Simulation summary

Fe3Ge [Pm-3m], -2% uniaxial strain along [111] by HSE06 -> density of states within about 0.2 eV of the Fermi level 0.323 states/eV per atom, spin polarisation near the Fermi level -24.97 %, largest spin moment on one atom 3.021 μB, energy relative to the unstrained cell 3.826 meV/atom, uniaxial stress, positive in tension -4.817 GPa; vs measured: unstrained Fe3Ge (Pm-3m): ordered moment 2.2 μB (for Fe, by magnetisation measurements)
barium palladium silver carbide (Ba2PdAgC) [P4/mmm] by r2SCAN -> density of states within about 0.2 eV of the Fermi level 0.481 states/eV per atom, Drude plasma energy (mean over directions) 3.666 eV, Drude plasma energy (in the basal plane) 2.692 eV, Drude plasma energy (along c) 5.082 eV, resistivity times mean free path, ρλ (mean over directions) 20.56 10⁻¹⁶ Ω m², resistivity times mean free path, ρλ (in the basal plane) 32.48 10⁻¹⁶ Ω m²
LaPdNi4 [Cmmm] by r2SCAN -> density of states within about 0.2 eV of the Fermi level 0.810 states/eV per atom, spin polarisation near the Fermi level -61.29 %, largest spin moment on one atom 0.538 μB
Ta3Cr [P4/mmm], +2% biaxial strain in the (100) plane by HSE06 -> density of states within about 0.2 eV of the Fermi level 0.850 states/eV per atom, mean Fermi velocity 4.719 10⁵ m/s, energy relative to the unstrained cell 13.78 meV/atom, mean in-plane stress, positive in tension 6.647 GPa
intermetallic VTi3 [Fm-3m] by PBEsol (remark: doubtful) -> density of states within about 0.2 eV of the Fermi level 1.821 states/eV per atom, mean Fermi velocity 2.603 10⁵ m/s, spin polarisation near the Fermi level -13.90 %, largest spin moment on one atom 1.190 μB
nickel palladium zinc arsenide (NiPdZn2As2) [P-4m2], +1.5% uniaxial deformation along [100] by r2SCAN -> density of states within about 0.2 eV of the Fermi level 0.317 states/eV per atom
intermetallic La2NiCu3 [Pmm2] by r2SCAN+rVV10 -> density of states within about 0.2 eV of the Fermi level 0.686 states/eV per atom
tantalum tungsten molybdenum carbide (TaW2Mo2C5) [P3m1] by SCAN -> density of states within about 0.2 eV of the Fermi level 0.264 states/eV per atom